{"formula": "Nb₃Se₂S₄", "sg": "P4₂/n", "xc": "DFT (PBEsol)", "magnetic moment [μB/atom]": 0.00}
{"formula": "Ta3N5", "sg": "Cmcm", "xc": "r2SCAN meta-GGA", "mean surface energy of the equilibrium shape [J/m²]": 1.31, "share of the equilibrium shape on its main form of face [%]": 43, "flatness of the equilibrium shape": 1.06, "elongation of the equilibrium shape": 1.07, "sphericity of the equilibrium shape": 0.87, "formation energy of a 5 nm particle [eV per atom]": -1.131}
{"formula": "Sc₂NiGa", "sg": "Fm3̄m", "case": "(110) surface", "xc": "r2SCAN meta-GGA", "remark": "on (110), next to Ni and Sc", "energy of CH4's fragments side by side in r2SCAN [eV]": -0.68}
{"formula": "Ac₂O₃", "sg": "Pbcn", "xc": "r2SCAN meta-GGA", "magnetic moment [μB/atom]": 0.00}
{"formula": "NaCa₆O₆(O₂)", "sg": "P4/nmm", "xc": "r²SCAN+U", "remark": "the magnetic order is undecided", "largest atomic moment [μB]": 0.42, "magnetisation [T]": 0.06, "size of the spin polarisation at Fermi level [%]": 100, "lead of parallel spins over the best other order [meV per magnetic atom]": 0.0}
{"formula": "Ca₂MgMoO₆", "sg": "R3", "case": "(0001) surface", "xc": "r2SCAN meta-GGA", "remark": "may be polar", "surface energy [J/m2]": 1.29}
{"formula": "LiTiWSbO₈", "sg": "P4̄2₁m", "xc": "r2SCAN meta-GGA", "density [g/cm³]": 6.15, "energy above competing phases [meV/atom]": 16, "cohesive energy [eV/atom]": 5.65}
{"formula": "Ag₂MgGeO₄", "sg": "P2/m", "xc": "HSE06 hybrid DFT", "computed band gap [eV]": 2.13}
{"formula": "t-PtBi₂", "xc": "r²SCAN+rVV10", "bulk modulus [GPa]": 55}
{"formula": "KAgGeF₆", "sg": "P312", "xc": "HSE06 hybrid DFT", "volume [Å³/atom]": 17.5}
{"formula": "Hf₃Zr₃Mo₄N₆S₈Br₃F₃", "sg": "P3", "xc": "r2SCAN meta-GGA", "volume [Å³/atom]": 18.0}
{"formula": "SeO2", "sg": "P41212", "xc": "r²SCAN+rVV10", "volume [Å³/atom]": 13.9, "measured": "SeO2 (P42/mbc): volume = 14.58 Å³/atom (139 K, diffraction)"}